First-principles data

| Crystal | Symmetry | Case | lab value | Functional | Volume [Å³ per atom] |
|---|---|---|---|---|---|
| Sn₃Np | Pm3̄m | ε_biax = +1.5% in the (001) plane | unstrained Sn3Np (Pm-3m): volume = 24.77 Å³/atom (diffraction) | r2SCAN | 26.2 |